DFT results

crystal, space group, system, theory, remark, result, lab value
Nd3Li3Sb4, I-43d, -, HSE, 4f levels left out, computed smallest direct gap 0.58 eV, -
RuAlO4, I4_1md, -, HSE, -, computed smallest direct gap 1.48 eV; density ρ 5.48 g/cm^3, -
LiYTeS, P3m1, -, HSE, -, computed smallest direct gap 2.45 eV; computed Eg (with SOC) 1.36 eV, -
magnesium polonide, F-43m, -, r2SCAN+rVV10, -, computed smallest direct gap 1.74 eV, -
MoSn2O7, P2_1/c, -, r2SCAN+rVV10, -, computed smallest direct gap 2.55 eV, -
VAl2O4, I-42d, -, HSE, -, computed smallest direct gap 2.45 eV; density ρ 4.20 g/cm^3; ΔE vs. competing phases 17 meV per atom, -
Sb2SiS6, C2/c, -, r2SCAN+rVV10, -, computed smallest direct gap 2.21 eV, -
Cr3NiO6, R3, -, HSE, -, computed smallest direct gap 1.87 eV; density ρ 5.40 g/cm^3; ΔE vs. competing phases 37 meV per atom, -
T2-MgAl2C2, P-3m1, -, HSE, -, computed smallest direct gap 3.84 eV, -
IrBi6O12, R-3, -, HSE, -, computed smallest direct gap 1.57 eV, -
NiGdO2, C2/m, -, HSE, -, computed smallest direct gap 2.81 eV; density ρ 6.39 g/cm^3; ΔE vs. competing phases 120 meV per atom, -
Ti2AlLa4KO12, P4/mmm, -, B3LYP, -, computed smallest direct gap 4.36 eV; computed Eg (with SOC) 4.32 eV; density ρ 5.15 g/cm^3; ΔE vs. competing phases 106 meV per atom, -
scheelite-type dysprosium vanadate, -, -, HSE, 4f levels left out, computed smallest direct gap 4.36 eV, "DyVO4 (I41/amd): band gap 3.65 eV (powder, diffuse reflectance)"
VTiAgO5, P-1, -, r²SCAN, -, computed smallest direct gap 1.55 eV, -
holmium niobate, P2/c, -, r²SCAN, 4f levels left out, computed smallest direct gap 4.19 eV, "HoNbO4 (monoclinic fergusonite, C2/c): band gap 4.9 eV (powder, 300 K, diffuse reflectance)"
In2Si2O7, C2/m, -, r²SCAN, -, computed smallest direct gap 3.63 eV, -
CaCdVO3Te, P21, -, r²SCAN, -, computed smallest direct gap 0.96 eV, -
Be7B2C3, R3m, -, HSE, -, computed smallest direct gap 3.37 eV, -
MoBa3OSe4, Pnma, -, r²SCAN, -, computed smallest direct gap 1.25 eV, -
nickel stannate, R-3, -, r2SCANh, -, computed smallest direct gap 3.18 eV; density ρ 6.80 g/cm^3; ΔE vs. competing phases 58 meV per atom, -
Ga2SrBaSe5, Pbca, -, r²SCAN, -, computed smallest direct gap 2.21 eV, -
BaSiAs2S6, C2, no spin, r²SCAN, -, computed smallest direct gap 2.20 eV, -
Ga3CuO6, R3, -, r²SCAN, -, computed smallest direct gap 1.48 eV, -
K3NaAg4N4O12F4, P1, -, HSE, -, computed smallest direct gap 4.13 eV, -
K4BN2Cl, P2_1/c, -, r²SCAN, -, computed smallest direct gap 1.87 eV, -
Mn2MgTe3, Cmc2_1, -, HSE, -, computed smallest direct gap 3.34 eV; computed Eg (with SOC) 3.06 eV, -
Al2MgSe4, P-3m1, -, HSE, -, computed smallest direct gap 2.09 eV; computed Eg (with SOC) 1.95 eV, -
Sc2Ni2O5, C2, -, r2SCAN+U, -, computed smallest direct gap 3.43 eV, -
Sn2BaAs2, P4_2mc, -, r2SCAN+rVV10, -, computed smallest direct gap 0.82 eV, -
Ca2Fe6O11, R-3m, -, HSE, -, computed smallest direct gap 4.14 eV, -
hexagonal monocalcium aluminate, -, -, HSE, -, computed smallest direct gap 5.99 eV, -
CrSn2O6, P21/c, -, r2SCAN+U+rVV10, -, computed smallest direct gap 0.54 eV, -